DFT results

InMn$_{3}$N [Pm-3m] by PBE => electronic DOS in a window of about ±0.2 eV centered on the Fermi energy 0.916 states/eV per atom, spin polarization around the Fermi energy -20.79 %, highest spin moment of any atom 1.238 μB
LuTaO4 [Cmmm] by r2SCAN => mean atomic volume 12.6 Å³/atom [observed: LuTaO4 (P2/c): volume 11.92 Å³/atom (diffraction)]